Calculated properties

PBEsol gives VMoGe$_4$ [Cmmm] a cell volume per atom of 14.6 Å³ per atom.

WC gives ordered Rb2Se0.25S0.25Te0.5 [P2/m] a cell volume per atom of 45.0 Å³ per atom.

rev-vdW-DF2 gives BaPdAs [P$\bar{6}$m2] a cell volume per atom of 26.7 Å³ per atom.

PBEsol predicts that Co$_6$BSn$_2$ [Fm$\bar{3}$m] has a cell volume per atom of 11.5 Å³ per atom.

HSE06 predicts that Mg$_3$CdHgSeTe$_4$ [Cm] has a cell volume per atom of 32.9 Å³ per atom.

SevenNet-l3i5 (machine-learned potential) gives Ag7AuSn [Imm2] a cell volume per atom of 18.7 Å³ per atom.

r2SCAN gives ZrIrSn [Pnma] a cell volume per atom of 19.7 Å³ per atom. In the lab, ZrIrSn (P-62m) shows a volume of 18.88 Å³/atom (diffraction).

MACE-MPA-0 (machine-learned potential) gives VWCr$_2$ [Fm$\bar{3}$m] a cell volume per atom of 13.3 Å³ per atom.

rVV10 predicts that Zr$_4$SnSe$_{10}$ [C2/m] has a cell volume per atom of 26.4 Å³ per atom.

SG4 predicts that Ba$_2$Y$_2$Te$_3$SeH$_2$ [Fmmm] has a cell volume per atom of 28.8 Å³ per atom.

r2SCAN gives CaPb$_2$Te$_3$ [P$\bar{3}$m1] a cell volume per atom of 34.3 Å³ per atom.

HSE06 predicts that Cs$_2$PdBi$_2$ [Cmcm] has a cell volume per atom of 42.4 Å³ per atom.

PET-OMat-S (machine-learned potential) gives Y$_8$Co$_3$IrPd$_2$ [Pm] a cell volume per atom of 22.3 Å³ per atom.

r2SCAN predicts that cubic K$_2$SiF$_6$ [Fm$\bar{3}$m] has a cell volume per atom of 14.3 Å³ per atom. In the lab, it shows a volume of 14.95 Å³/atom (298 K, diffraction).

PET-MAD-S 1.6 (machine-learned potential) gives Y$_2$Zn$_3$ [Cmcm] a cell volume per atom of 21.3 Å³ per atom.

r2SCAN predicts that CaMnF$_6$ [C2/m] has a cell volume per atom of 15.1 Å³ per atom.

r2SCAN gives Lu$_2$TlF$_7$ [Cmmm] a cell volume per atom of 16.3 Å³ per atom.

SevenNet-0 (machine-learned potential) gives Al$_4$SnSiTe$_2$ [I$\bar{4}$] a cell volume per atom of 29.2 Å³ per atom.

MACE-MPA-0 (machine-learned potential) predicts that NiTl$_6$ [P4/mmm] has a cell volume per atom of 27.8 Å³ per atom.

MACE-MPA-0 (machine-learned potential) predicts that cubic ReO$_3$ has a cell volume per atom of 13.6 Å³ per atom. In experiments on it, the volume is 13.02 Å³/atom (diffraction).

PBEsol gives IrO$_3$ [R$\bar{3}$c] a cell volume per atom of 10.6 Å³ per atom.

r2SCAN gives CrB-type NbB a cell volume per atom of 11.4 Å³ per atom. In experiments on it, the volume is 11.39 Å³/atom (diffraction).

PET-OMat-S (machine-learned potential) gives Ba$_3$SrRh$_4$Co$_4$Sn$_8$ [I4mm] a cell volume per atom of 22.6 Å³ per atom.

PET-OMat-S (machine-learned potential) gives Ti$_5$Pt [Cmmm] a cell volume per atom of 16.5 Å³ per atom.

PBEsol predicts that K$_3$Na$_3$Cd$_3$Sn$_2$PbS$_{12}$ [C2] (remark: doubtful: it relaxed to a cell whose proportions differ from the given one's by over 8%) has a cell volume per atom of 26.5 Å³ per atom.

PBEsol gives Nb$_3$WMo$_2$ [Imma] a cell volume per atom of 16.4 Å³ per atom.

HSE06 gives Ta$_6$W$_5$Co [Immm] a cell volume per atom of 16.4 Å³ per atom.

PET-MAD-S 1.6 (machine-learned potential) gives AuBiAs [P2$_1$3] a cell volume per atom of 24.2 Å³ per atom.

r2SCAN gives CaTiO3 [R-3] a cell volume per atom of 12.1 Å³ per atom. In experiments on CaTiO3 (Pnma), the volume is 11.18 Å³/atom (298 K, diffraction).

WC gives RbCaCl3 [P4/mbm] a cell volume per atom of 29.4 Å³ per atom.

SevenNet-l3i5 (machine-learned potential) predicts that Cr$_4$CuTe$_8$ [F$\bar{4}$3m] has a cell volume per atom of 25.9 Å³ per atom.

MACE-MPA-0 (machine-learned potential) predicts that ScNbFeSi$_2$ [C2/m] has a cell volume per atom of 15.1 Å³ per atom.